First-principles data

* AlN (P63/mmc): DFT (LDA) average volume per atom 14.8 A^3/atom; vs experimental value: AlN (P63mc): volume 10.43 Å³/atom (diffraction)
* O2Ti (P6222): GFN1-xTB (tight binding) average volume per atom 17.0 A^3/atom; vs experimental value: O2Ti (P42/mnm): volume 10.41 Å³/atom (diffraction)
* O7Si2Y2 (P21/m): r²SCAN+rVV10 average volume per atom 12.7 A^3/atom; vs experimental value: volume 12.79 Å³/atom (diffraction)
* AsClHg2 (R3m): SevenNet-0 (machine-learned potential) average volume per atom 31.7 A^3/atom
* Mg2EuCu9 (P63/mmc): MACE-MPA-0 (machine-learned potential) average volume per atom 15.2 A^3/atom
* Hg2SSe (P3m1), under biaxial strain of +2.4% in the (0001) plane: DFT (r2SCAN) average volume per atom 28.7 A^3/atom
* Pb2GeSiO8 (Cmm2): DFT-PBEsol average volume per atom 11.2 A^3/atom
* Al3AsP2 (C222), under biaxial strain of +2.4% in the (001) plane: PBE+D3 average volume per atom 21.9 A^3/atom
* zinc-blende InP: DFT (LDA) average volume per atom 25.1 A^3/atom; vs experimental value: volume 25.27 Å³/atom (diffraction)
* Al2AsInSb2 (Cm): r²SCAN+D4 average volume per atom 28.5 A^3/atom
* CGeSiSn (R3m): rev-vdW-DF2 average volume per atom 17.7 A^3/atom
* Fe2MnNi (P4/mmm): MACE-MPA-0 (machine-learned potential) average volume per atom 11.2 A^3/atom
* GeMoSi (Cmmm), +1.2% uniaxial deformation along [001]: DFT-PBE average volume per atom 14.6 A^3/atom
* Si7Sn (Cm), +1.5% uniaxial deformation along [100]: GFN1-xTB (tight binding) average volume per atom 23.1 A^3/atom
* Cr2NaS4 (P2/m): MACE-MPA-0 (machine-learned potential) average volume per atom 20.1 A^3/atom
* cubic NaTaO3 (Pm-3m): PET-MAD-S 1.6 (machine-learned potential) average volume per atom 12.3 A^3/atom; vs experimental value: volume 12.15 Å³/atom (diffraction)